DFT results

Within r²SCAN with HSE06 band edges, a Eu(Cd) center in CdGaPS (space group R3m) (in the growth regime where the defect forms most readily) is found to have a formation energy with Fermi level at valence band top (charge +1) of 1.22 eV and a formation energy with Fermi level at valence band top (charge 0) of 1.77 eV.
Within DFT (r2SCAN), Mg(i) migration in ordered ferroelectric Hf0.5Zr0.5O2 (q = +2) is found to have a migration barrier (along [1 0 0]) of 2.37 eV, a upper bound on the migration barrier (within the (0 1 0) plane) of 2.82 eV and a upper bound on the migration barrier (in all three dimensions) of 3.44 eV.
Within DFT (r2SCAN), the (110) facet of AgPdRhO4 (space group Imma) (top layer half a plane of Ag, then 2 O, from the bulk band edges) is found to have an electron affinity of 4.92 eV.
A V(Pt) center in PtS2 (space group R-3m) (in the growth regime where the defect forms most readily) was studied in r²SCAN+rVV10 with HSE06 band edges, where its formation energy with Fermi level at valence band top (charge +2) equals 2.71 eV, its formation energy with Fermi level at valence band top (charge +1) equals 2.35 eV, its formation energy with Fermi level at valence band top (charge 0) equals 2.87 eV, its formation energy with Fermi level at valence band top (charge -1) equals 4.51 eV, its formation energy with Fermi level at valence band top (charge -2) equals 6.31 eV and its formation energy with Fermi level at valence band top (charge -3) equals 8.71 eV.
A Sr(Ag) center in AgAuO2 (space group P2_1/c) was studied in DD-RSH-CAM, where its transition level above valence band (+1/0) equals 2.21 eV and its transition level below conduction band (+1/0) equals 0.08 eV.
Within r²SCAN with HSE06 band edges, a Ca(In) center in ZnInGaO4 (space group R3m) (in the growth regime where the defect forms most readily) (remark: further charges may be stable) is found to have a formation energy with Fermi level at valence band top (charge +1) of 2.48 eV, a formation energy with Fermi level at valence band top (charge 0) of 2.05 eV and a formation energy with Fermi level at valence band top (charge -1) of 2.70 eV.
The (2-1-12) facet of Zr6CN (space group P-31c) (top layer half a plane of C, then 2 Zr) was studied in DFT (r2SCAN), where its outer atoms move out from slab middle (C) equals -1.27 Å.
The (11-1) facet of NiPtSi2 (space group P2_1/m) (top layer Ni, then Si) was studied in DFT (r2SCAN), where its outer atoms move out from slab middle (Ni) equals -0.68 Å.
Within DFT (r2SCAN), the (100) facet of ZrRuIrGa (space group F-43m) (top layer RuIr, then ZrGa) is found to have a work function of 4.22 eV.
Within DFT (r2SCAN), the (100) surface of HoMnSi (space group Pnma) (ending in Ho over Mn) is found to have a work function of 2.42 eV.
Within DFT (r2SCAN), the (311) surface of Lu2ZnO4 (space group C2/m) (ending in 2 Lu over ZnO4) is found to have an outer atoms move out from slab middle (Lu) of -0.30 Å.
Within DFT (r2SCAN), β-Zn2P2O7 (space group C2/m) is found to have a volume of 10.8 Å³ per atom. As measured, Zn2P2O7 (C2/c) has a volume of 11.02 Å³/atom (350 K, diffraction).